Compound; Symmetry; System; experimental value; Functional; Calculated smallest direct gap [eV]
trigonal SnSSe; P3m1; -; -; PBE0@PBE; 2.297
wurtzite zinc telluride; -; -; ZnTe (P63mc): band gap 2.3 eV (nanostructure, micro-photoluminescence of single nanowires at room temperature); GW (G0W0 from PBE); 2.467
Al4SbAs3; P-43m; -; -; PBE+D3; 0.747
trigonal YScO₃ (yttrium orthoscandate); P3m1; on the lattice of LaScO3; -; DFT (r2SCAN); 4.024
tetragonal SnS₂ (tin(IV) sulfide); I4̄2d; -; SnS2 (CdI2 type (C6), P-3m1): smallest direct gap 2.88 eV (direct transition, optical absorption); HSE06+D3(BJ); 2.652
rhombohedral ordered Ga₀.₅Al₀.₅P₀.₅Sb₀.₅; R3m; -; -; DFT (r2SCAN); 0.837
monoclinic ordered In₀.₅Ga₁.₅O₃; Cm; -; In0.5Ga1.5O3 (alloy, monoclinic beta-Ga2O3 type (dominant), C2/m): band gap 4.55 eV (film); HSE06@PBE; 3.302
4H-carborundum; -; +3.6% biaxial strain in the (0001) plane; unstrained SiC (cubic, F-43m): smallest direct gap 6.0 eV (300 K); PBE0@PBE; 4.832
rhombohedral MgZnNBr; R3m; at 0.5 GPa; -; HSE06@PBE; 2.535
cubic lead titanium oxide; Pm3̄m; -; -; B3LYP; 3.129
monoclinic YGa₂AlN₄; Pm; -; -; HSE06@PBE; 3.435
cubic perovskite strontium hafnium oxide; -; -; SrHfO3 (Pnma): band gap 6.1 eV (film, spectroscopic ellipsometry); DFT-PBE; 4.062
Sn₂PtSSe₅; -; free-standing 2D crystal, +3% biaxial strain in its plane; -; DFT-PBEsol; 1.273
trigonal ordered GaTe₀.₂₅Se₀.₇₅; P3m1; +2.4% uniaxial strain along [11-20]; -; PBE0@PBE; 1.607
rhombohedral BiAlO₃; R3̄c; at 2 GPa; -; SCAN; 2.999
anatase-type stannic oxide; -; +1.2% biaxial strain in the (001) plane; unstrained SnO2 (rutile, P42/mnm): band gap 3.8 eV (powder, UV-vis-NIR diffuse reflectance); DFT-PBEsol; 1.821
orthorhombic Y₂ScTaO₇; Cmmm; -; -; HSEsol; 4.764
trigonal ordered MoS₁.₅Te₀.₅; P3m1; -4.5% biaxial strain in the (0001) plane; -; PBE+D3(BJ); 0.847
GaS (gallium monosulfide); -; free-standing 2D crystal, +2.4% biaxial strain in its plane; -; DFT-PBE; 1.919
orthorhombic ordered CsPbBr₁.₅I₁.₅; Pmmm; -; CsPbBr1.5I1.5 (alloy, Pnma): band gap 2.17 eV (film, 295 K, optical absorption); HSE06@PBE; 1.640
Ga3P2As; P3m1; -; -; DFT-PBE; 0.954
ordered Sn₀.₅Ge₀.₅Se₂; -; free-standing 2D crystal; -; HSEsol; 0.963
tetragonal ordered Sc₀.₇₅In₀.₂₅N; I4/mmm; -1% biaxial strain in the (001) plane; -; DFT-PBEsol; 0.616
rhombohedral KBiTe₂; R3̄m; on the lattice of TlBiTe2; -; DFT-PBEsol; 1.180
trigonal ordered Ge₀.₁₂₅Si₀.₈₇₅C; P3m1; +2.25% shear strain between [1-100] and [0001]; -; DFT-PBE; 3.277
trigonal GaB₂N₂P; P3m1; -; -; DFT-PBEsol; 0.693
tetragonal ordered MgS₀.₂₅Se₀.₂₅Te₀.₅; P4̄2m; +1% biaxial strain in the (001) plane; -; GW (G0W0 from PBE); 3.079
monoclinic ordered InGa₀.₅Al₀.₅O₃; Cm; +3.38% shear strain between [100] and [010]; -; optB88-vdW; 2.074
trigonal LaYO₃ (lanthanum yttriate); P3m1; at 2.5 GPa; -; GW (G0W0 from PBE); 6.081
cubic CsCl (caesium chloride); Fm3̄m; on the lattice of RbCl; unstrained CsCl (Pm-3m): band gap 8.3 eV; HSE06@PBE; 6.222
monoclinic ordered Mg₀.₄Zn₀.₆O; C2/m; +3% shear strain between [010] and [100]; Mg0.4Zn0.6O (alloy, wurtzite, P63mc): optical gap 4.35 eV (film, 298 K, approximate, excitonic absorption edge, barrier layers, optical transmittance); DFT-PBE; 2.522
monoclinic ordered GeS₀.₂₅Se₀.₂₅Te₀.₅; Pm; +3.38% shear strain between [100] and [010]; -; DFT-PBE; 0.477